Calculated properties

According to PBE+D3, AlB2-type YB2 has an atomic volume of 11.8 Å³/atom. When YB2 (P6/mmm) is measured, the volume is 11.98 Å³/atom (diffraction).
According to HSE06+D3, tetragonal PbTiO3 (space group P4mm, No. 99) has an atomic volume of 12.3 Å³/atom. Experiment gives it a volume of 12.62 Å³/atom (298 K, diffraction).
According to vdW-DF-cx, α-Na2B4O7 has an atomic volume of 11.4 Å³/atom. As measured, Na2B4O7 (P-1) has a volume of 10.13 Å³/atom (diffraction).
At the PBE level, CsAg5Te3 (cesium silver telluride) (space group P42/mnm, No. 136) shows an atomic volume of 28.6 Å³/atom. When it is measured, the volume is 27.51 Å³/atom (diffraction).
According to BEEF-vdW, AlB2-type MnB2 (space group P6/mmm) has an atomic volume of 7.7 Å³/atom. In experiments on it, the volume is 7.92 Å³/atom (diffraction).
At the r2SCAN+rVV10 level, CdSc2S4 thiospinel shows an atomic volume of 22.1 Å³/atom.
According to LDA, hexagonal GeO2 has an atomic volume of 12.9 Å³/atom. Measurements on it find a volume of 13.53 Å³/atom (diffraction).
At the rev-vdW-DF2 level, Cs4Ge(P2Se6)2 (space group Pca21, No. 29) shows an atomic volume of 31.6 Å³/atom. Experiment gives it a volume of 32.01 Å³/atom (293 K, diffraction).
According to r2SCAN0, NaCl-type ThN has an atomic volume of 17.1 Å³/atom. In experiments on it, the volume is 17.01 Å³/atom (diffraction).
At the HSE06+D3 level, Heusler Co2MnSn shows an atomic volume of 13.8 Å³/atom. Experimentally, Co2MnSn (Fm-3m) has a volume of 13.57 Å³/atom (diffraction).
At the r2SCAN+rVV10 level, Cs2ZnSn3Se8 (cesium zinc tin selenide) (space group P212121, No. 19) shows an atomic volume of 32.4 Å³/atom. As measured, it has a volume of 32.44 Å³/atom (293 K, diffraction).
At the RPBE level, BiO(IO3) (space group Pca21) shows an atomic volume of 17.5 Å³/atom. Measurements on it find a volume of 14.96 Å³/atom (296 K, diffraction).